First-principles data

Hf2Zr2Se7Te (space group Pm), +1.5% uniaxial strain along [100]
functional: rev-vdW-DF2
calculated energy gap: 0.00 eV

Hg3Zn3Se4Te2 (space group P3m1), -4.5% uniaxial strain along [0001]
functional: hybrid DFT (HSE06)
calculated energy gap: 0.60 eV

hexagonal BaF<sub>2</sub>, P = 16 GPa
functional: TPSSh
calculated energy gap: 7.00 eV
measured: BaF2 (Fm-3m) at ambient pressure: band gap = 10.59 eV

hexagonal Li<sub>3</sub>Sb
functional: PBE0@PBE
calculated energy gap: 1.52 eV
measured: band gap = 1.0 eV (hexagonal, n-type photocathode)

trigonal TaW<sub>4</sub>MoN<sub>6</sub> (space group P3m1)
functional: TPSS
calculated energy gap: 0.00 eV

monoclinic Ge<sub>3</sub>Sn<sub>4</sub> (space group C2/m)
functional: TM
calculated energy gap: 0.00 eV

tetragonal Ti<sub>2</sub>IrSi<sub>2</sub> (space group P4/mbm)
functional: WC
calculated energy gap: 0.00 eV

tetragonal Pt<sub>9</sub>AuSn<sub>2</sub> (space group P4/mmm), +2% (001) biaxial strain
functional: HSEsol
calculated energy gap: 0.00 eV

tetragonal SnIn<sub>2</sub>Se<sub>2</sub>Te<sub>2</sub> (space group I-4m2)
functional: DFT-PBEsol
calculated energy gap: 0.00 eV

orthorhombic Cs<sub>4</sub>TlBi<sub>3</sub> (space group Pmm2)
functional: DFT (r2SCAN)
calculated energy gap: 0.00 eV

tetragonal NbS<sub>2</sub> (space group I4<sub>1</sub>/a)
functional: DFT-PBEsol
remark: doubtful: the gap is so narrow that the bands may be crossed or inverted
calculated energy gap: 0.05 eV
measured: NbS2 (P63/mmc): band gap = 0 eV (a metal, no gap)

monoclinic CrCo<sub>2</sub>Te<sub>4</sub> (space group C2/m)
functional: hybrid DFT (HSE06)
calculated energy gap: 0.00 eV

rhombohedral CuScSeTe (space group R3m)
functional: hybrid DFT (HSE06)
calculated energy gap: 0.68 eV

Sr2ZrAu3Sb4 (space group P-4m2)
functional: AM05
calculated energy gap: 0.00 eV

cubic Fr<sub>2</sub>PtF<sub>6</sub> (space group Fm-3m), at the lattice parameters of Fr<sub>2</sub>NiF<sub>6</sub>
functional: hybrid DFT (HSE06)
calculated energy gap: 4.97 eV

rhombohedral Ga<sub>2</sub>SeTe<sub>2</sub> (space group R3m), at the lattice parameters of Sb<sub>2</sub>SeTe<sub>2</sub>
functional: hybrid DFT (HSE06)
remark: doubtful: a control may not isolate what it is meant to, or may not be quite as described
calculated energy gap: 0.00 eV
measured: unstrained Ga2SeTe2 (defect zincblende, vacancies without long-range order, F-43m): band gap = 1.27 eV (optical transmission and reflectance)